Simulation summary

According to hybrid DFT (HSE06), Y2ZrO5 (space group C2/c) has a calculated bandgap of 6.0 eV.
According to DFT-LDA, MgSnSe2 (space group P4/nmm) has a calculated bandgap of 0.3 eV.
At the DFT (PBEsol) level, NaO2 (space group P42/mnm) shows a calculated bandgap of 0.0 eV.
At the hybrid DFT (HSE06) level, LaYO3 (space group P3m1) shows a calculated bandgap of 5.6 eV.
According to hybrid DFT (HSE06), Ga4As3Sb (space group Pmm2) has a calculated bandgap of 0.9 eV. Experiment gives GaAs0.75Sb0.25 (alloy, F-43m) a band gap of 1.08 eV (film, 300 K, photoemission).
At the DFT-LDA level, Zn3SSe2 (space group P3m1) (+1% uniaxial strain along [1-100]) shows a calculated bandgap of 1.3 eV.
At the DFT (r2SCAN) level, Ti3Ta3Al2C4 (space group P3m1) (+1% biaxial strain in the (10-10) plane) shows a calculated bandgap of 0.0 eV.
According to AM05, Fe12Pt3Pd (space group I4/mmm) has a calculated bandgap of 0.0 eV.
At the DFT (PBEsol) level, B1 LiCl (-1% biaxial strain in the (001) plane) shows a calculated bandgap of 6.3 eV. In the lab, unstrained LiCl (rock salt, Fm-3m) shows a band gap of 9.4 eV (mostly low-temperature values).
According to WC, NiCO3 (space group R-3c) (+1% biaxial strain in the (0001) plane, other dimensions held) has a calculated bandgap of 1.5 eV.
According to rev-vdW-DF2, Cu2SeBr2 (space group Pmmm) (on the lattice of Cu2SBr2) has a calculated bandgap of 0.0 eV.
According to DFT (PBE), ordered CaZr0.5Ti0.5O3 (space group Amm2) (on the lattice of Pb2ZrTiO6) has a calculated bandgap of 3.0 eV.
At the DFT (PBEsol) level, a 2D form of BiSbTe3 (-3% biaxial strain in its plane) shows a calculated bandgap of 0.9 eV.
According to hybrid DFT (HSE06), zinc-blende MgS has a calculated bandgap of 4.4 eV.
At the DFT (r2SCAN) level, MnSnSe3 (space group R3) (+1% uniaxial strain along [0001]) shows a calculated bandgap of 0.0 eV.
At the HSEsol level, ordered In0.2Ga0.2Al0.6As (space group R3m) shows a calculated bandgap of 1.0 eV.
At the rev-vdW-DF2 level, SnSi2 (space group I-4m2) shows a calculated bandgap of 0.3 eV.
According to DFT (PBEsol), Ga2AlPAs2 (space group I-4m2) (+1% biaxial strain in the (001) plane) has a calculated bandgap of 0.9 eV.
At the r2SCAN0 level, Ta2O5 (space group Cmmm) (+0.75% biaxial strain in the (001) plane) shows a calculated bandgap of 4.6 eV. Measurements on unstrained Ta2O5 (Amm2) find a band gap of 4.0 eV (powder, diffuse reflectance).
According to DFT (PBE), HfTa2Si6 (space group C222) (+1.6% biaxial strain in the (010) plane) has a calculated bandgap of 0.0 eV.
According to rVV10, Ga6P4SbAs (space group Cm) (on the lattice of In6P4SbAs) has a calculated bandgap of 0.0 eV.
At the DFT (PBEsol) level, TaSbS8 (space group P422) shows a calculated bandgap of 0.0 eV.
At the DFT (r2SCAN) level, WMoN2 (space group P3m1) (+2.25% uniaxial strain along [0001], other dimensions held) shows a calculated bandgap of 0.0 eV.
At the GW (G₀W₀@PBEsol) level, ordered Mg0.5Zn0.5Te (space group P-4m2) shows a calculated bandgap of 2.4 eV.